## PdTe (P4₂/m), neutral interstitial Pd (Pdᵢ), 32-atom cell
r2SCAN results
electronic density of states near the Fermi level (within about 0.4 eV): 0.351 states/eV per atom

## InGa₃Al₂N₆ (P3m1)
PBE results
computed maximum bandgap in the neighbourhood of the Fermi energy: 1.259 eV
computed highest occupied to lowest unoccupied eigenvalue gap: 1.259 eV

## MnFe₃Co₄P₄ (Pm)
PBEsol results
crystallographic density D_x: 7.633 g/cc
mean nearest-neighbour (NN) spacing: 2.175 angstrom
unit-cell edge length a: 5.639 angstrom
unit-cell parameter b: 3.462 angstrom
c-axis length: 6.487 angstrom
conventional unit cell angle β: 90.07 deg

## theta-TaN
revPBE results
computed E_gap: 0.00 eV
observed: TaN (ε, hexagonal B35): band gap 0 eV (a metal, no gap)

## NbMo₃S₄Se₄ (Pm), Sb replacing Se (SbSe) (site 1 of 4), 12.5% Sb
rev-vdW-DF2 results
electronic density of states near the Fermi level (within about 0.4 eV): 0.280 states/eV per atom

## CuAu-ordered GaAlAs2 (P-4m2), neutral As vacancy, 32-atom cell
LDA results
remark: doubtful
M_tot per cell: 0.000 μB
largest local spin magnetic moment μ_spin: 0.000 μB

## 2H-WSe₂, As replacing Se (AsSe), 1 in 16
LDA results
computed maximum bandgap in the neighbourhood of the Fermi energy: 0.638 eV
computed highest occupied to lowest unoccupied eigenvalue gap: 0.000 eV
observed: WSe2 (P63/mmc): band gap 1.2 eV (n-type)

## BaTiO₃ (Amm2), under +1% of biaxial strain in the (001) plane
LDA results
unit-cell edge length a: 3.974 angstrom
unit-cell parameter b: 5.661 angstrom
c-axis length: 5.600 angstrom
observed: BaTiO3 (Amm2): a = 3.983, b = 5.675, c = 5.695 Å (diffraction, on the paper's own axes)

## HfSnSe4 (C2/m), sheet, 1 layer
PBE+D3(BJ) results
mean nearest-neighbour (NN) spacing: 2.689 angstrom
thickness between the outermost atoms: 3.205 angstrom
unit-cell edge length a: 3.714 angstrom
unit-cell parameter b: 6.694 angstrom

## GaAl3N4 (Cm), neutral N vacancy (site 6 of 8), 32-atom cell
LDA results
remark: doubtful
M_tot per cell: 0.013 μB
largest local spin magnetic moment μ_spin: 0.003 μB

## KLiMnO₂ (C2/m), neutral O vacancy (VO) (5-fold site), 30-atom cell
r2SCAN results
largest local spin magnetic moment μ_spin: 4.381 μB

## TiAl₂ (Cmmm), Nb replacing Ti (NbTi), 1 in 12
r²SCAN+SOC results
remark: doubtful: it includes the strain energy of another functional's geometry
energy of substitution: 0.12 eV

## BAlSb₂(112̄0) surface (R3m), 6.1 Å film
MACE-MPA-0 (machine-learned potential) results
surface energy: 0.27 J/m^2

## ScSbSeTe₂, sheet
HSEsol results
remark: doubtful
ionisation energy: 6.32 eV

## Ba₃S₂Se (P6̄m2)
r2SCAN results
unit-cell edge length a: 4.512 angstrom
c-axis length: 11.64 angstrom

## ordered SnSe₁.₂₅S₀.₇₅ (Cm), sheet, 1 layer
r²SCAN+D3(BJ) results
remark: doubtful
m_e*: 0.33 m₀

## Zn₄SSe₂Te(112̄0) surface (P3m1), 8.2 Å film
PBE results
E_vac − E_CBM: 3.69 eV

## rutile HfO2 (P42/mnm)
rev-vdW-DF2 results
computed E_gap: 3.94 eV
observed: HfO2 (phase not stated): band gap 5.8 eV (approximate)

## Li₂InGaO₄ (P3̄m1)
PBEsol results
m_e*: 0.31 m₀

## LaZnSbS (P4/nmm), Zr replacing La (ZrLa), 1 in 8
r2SCAN results
unit-cell edge length a: 4.598 angstrom
c-axis length: 9.557 angstrom
⟨d⟩ from the doped site to its 4 NNs: 2.494 angstrom
per-atom volume change ΔV/V_0: -1.484 %

## MoVS₃Se (P3m1), Ga replacing vanadium (Ga_V), 1 in 4
SevenNet-l3i5 (machine-learned potential) results
remark: doubtful: it includes the strain energy of another functional's geometry
energy of substitution: 2.38 eV

## ordered AlP₀.₅Sb₀.₅ (Cm)
HSE06@PBE results
computed E_gap: 1.49 eV

## YSc2In3AlGaN8 (Cm)
PET-OMAD-S (machine-learned potential) results
B_0: 184 GPa

## AlVC₂ (R3m), Ga replacing Al (Ga_Al), 1 in 7
PET-MAD-S 1.6 (machine-learned potential) results
energy of substitution: 0.93 eV

## Pb₂SnSeTe₂(101̄0) surface (P3̄m1), 11.8 Å film
HSE06 results
ionisation energy: 4.74 eV

## SiGe (Cmc21)
Tersoff (force field) results
cell volume per atom: 21.3 Å3/atom

## AlIn₃AsSb₃ (R3m)
r2SCAN results
ΔH_f: -0.27 eV atom⁻¹

## ordered Ge₀.₇Sn₀.₁Si₀.₂ (Imm2)
GFN1-xTB (tight binding) results
B_0: 72 GPa

## tetragonal ZrO₂(100) surface, 8.9 Å film
PBEsol results
E_vac − E_CBM: 2.11 eV
observed: ZrO2 (phase not stated): electron affinity 2.5 eV

## ZrSn₂S₄Se₂ (P3m1), neutral interstitial Sn (Snᵢ), 36-atom cell, from the pure elements
PET-OMat-S+D3(BJ) (machine-learned potential) results
defect formation enthalpy ΔH_f: 0.38 eV

## InN (F-43m), (110) surface, 7.1 Å film
PBE results
ionisation energy: 5.25 eV

## In₄TeSeS₂ (Pm), sheet, 2 layers
r²SCAN+D4 results
remark: doubtful
ionisation energy: 5.66 eV